DFT results

compound  space group  system  expt.  method  calculated band gap [eV]
Nb₃W₄Mo  I4/mmm  I4/mmm ordering, 42% unlike pairs  -  DFT (PBEsol)  0.0
Mo₂Ag₂CuAl₃  P4mm  -  -  HSE06 hybrid DFT  0.0
C₁₂H₂₄As₂Te₂  P1̄  -  -  DFT-LDA  0.0
Ti₂AsPSe₈  C2/m  -  -  HSE06+D3(BJ)  0.0
Ag₂CuPO₄  P1  +1.6% uniaxial deformation along [001], cell otherwise fixed  -  HSE06 hybrid DFT  1.7
CaMnRuSi₂  I4̄m2  up-up-down magnetic order  -  HSE06 hybrid DFT  0.0
Mn₆ZnGe  P6̄m2  -  -  AM05  0.0
Lu₃S₄  I4̄3d  -  -  DFT (PBEsol)  0.0
VPO5  P42/mbc  +2% uniaxial strain along [001]  -  GW (G0W0@r2SCAN)  3.9
Fe₂Ga₂O₅  P3̄m1  treated as non-magnetic  -  PBEsol+SOC  0.0
Sn2S3Se  Fmm2  at 12 GPa  -  optB86b-vdW  0.0
pyrochlore Bi₂Ir₂O₇  -  +1.6% uniaxial deformation along [111], cell otherwise fixed  unstrained Bi2Ir2O7 (Fd-3m): band gap 0 eV (a metal, no gap)  r2SCAN meta-GGA  0.0